rhombohedral SnBaNa$_2$Cl$_6$ (R3); GGA-PBEsol; volume 28.7 Å³ per atom
tetragonal MnNaSb (P4/nmm), under uniaxial strain of -0.5% in the [100] direction; MACE-MPA-0 (machine-learned potential); volume 26.4 Å³ per atom
zinc blende InN; SCAN+rVV10; volume 15.5 Å³ per atom [experiment: InN (P63mc): volume = 15.39 Å³/atom (diffraction)]
CuPt-ordered In$_2$PAs (R3m); vdW-DF3-opt1; volume 27.1 Å³ per atom
orthorhombic Al$_2$RhIr (Cmme); r²SCAN; volume 13.8 Å³ per atom
monoclinic Pb$_2$YSbO$_6$ (C2/m); LDA; volume 14.1 Å³ per atom [experiment: Pb2YSbO6 (C2/c): volume = 14.33 Å³/atom (300 K, diffraction)]
cubic GaIr$_2$Ti (Fm-3m); MS-B86bl; volume 14.4 Å³ per atom
AgCuZnSiSe4 (I-4); r2SCAN+D4; volume 22.3 Å³ per atom
orthorhombic Cd$_3$MgO$_4$ (Cmmm); PET-OMat-S (machine-learned potential); volume 12.7 Å³ per atom
tetragonal NbHfSc$_2$Ge$_2$ (P-4m2); MACE-MPA-0 (machine-learned potential); volume 19.7 Å³ per atom
hexagonal ZrScN (P-6m2); HISS+SOC; volume 15.8 Å³ per atom
Ta5Zr (Cmmm); r²SCAN; volume 18.8 Å³ per atom
tetragonal Ag$_2$ZrHf (P4mm); LDA; volume 18.4 Å³ per atom
tetragonal CdCu$_2$GeSe$_4$; GGA-PBEsol; volume 22.6 Å³ per atom
monoclinic ZnPbSe$_2$ (Cm); r2SCAN+SOC; volume 29.0 Å³ per atom
stannite SnHgCu$_2$S$_4$, under uniaxial strain of -0.8% in the [100] direction; r²SCAN; volume 21.3 Å³ per atom
rhombohedral Ni$_2$PtSi$_4$ (R-3m), 6 GPa; MACE-MPA-0 (machine-learned potential); volume 13.5 Å³ per atom
rhombohedral SnPbY$_2$O$_6$ (R-3); r²SCAN; volume 15.3 Å³ per atom
CoCu2 (P-3m1); HSE; volume 12.0 Å³ per atom
orthorhombic ScZrY$_2$P$_2$ (Immm), -0.8% (001) biaxial strain; r2SCAN+D3(BJ); volume 20.2 Å³ per atom
tetragonal HfCs$_2$BrI$_5$ (I4mm); r2SCAN+SOC; volume 44.5 Å³ per atom
monoclinic PbSnLi$_2$Se$_3$ (Cm); GGA-PBEsol; volume 23.9 Å³ per atom
orthorhombic Al$_2$BAs$_3$ (Imm2), +0.5% (100) biaxial strain; TM; volume 19.5 Å³ per atom
orthorhombic YNaSeTe (I2$_1$2$_1$2$_1$), -1.6% (001) biaxial strain; r²SCAN; volume 34.7 Å³ per atom
hexagonal Ti$_4$HfSc (P-6); HSE; volume 19.2 Å³ per atom
monoclinic GaInSe$_2$Te (Cm), -0.75% (001) biaxial strain; rVV10; volume 28.9 Å³ per atom
rhombohedral Ge$_3$Sn$_3$C$_2$ (R3m); LDA; volume 19.0 Å³ per atom
tetragonal Al$_2$GaInP$_4$ (P-42m), under uniaxial strain of +0.8% in the [001] direction; GGA-PBEsol; volume 21.6 Å³ per atom
orthorhombic NiRhCa (Imma); r2SCAN+rVV10; volume 16.0 Å³ per atom
orthorhombic Sc$_2$BaS$_2$Se$_2$ (Cccm); GGA-PBEsol; volume 28.9 Å³ per atom
Ga4N3P (Cm); LDA; volume 13.1 Å³ per atom
BaCu2GeSe4 (I222), +0.75% biaxial strain in the (001) plane; r2SCAN+rVV10; volume 25.6 Å³ per atom